Computed values

rhombohedral YInK₂I₆ (R3)
functional: DFT-HSE06
formation enthalpy: -1.5 eV/atom

rhombohedral Co₃Fe₂Mn₂ (R3m)
functional: DFT-r2SCAN
remark: doubtful
formation enthalpy: 0.1 eV/atom

tetragonal triuranium silicide (U₃Si) (I4/mmm), started as Fmmm
functional: DFT-HSE06
remark: doubtful: it includes the strain energy of another functional's geometry
formation enthalpy: -0.3 eV/atom
expt.: U3Si (I4/mcm): formation enthalpy = -105 kJ/mol (at 298 K, by calorimetry)

orthorhombic AlCo₄Mn₃ (Cmcm)
functional: DFT-PBEsol
formation enthalpy: -0.2 eV/atom

tetragonal In₂Cu₂Ni₂TiHf (I4̄)
functional: DFT-PBEsol
formation enthalpy: -0.2 eV/atom

tetragonal AlCrAc₂O₆ (P4/mmm)
functional: DFT-HSE06
remark: not the ground state
formation enthalpy: -3.2 eV/atom

hexagonal Bi₂Mn₆P (P6̄2m)
functional: DFT-r2SCAN
formation enthalpy: 0.0 eV/atom

ScAs3Se4Te2 (Cm)
functional: DFT (LDA)
remark: doubtful: it includes the strain energy of another functional's geometry
formation enthalpy: -0.4 eV/atom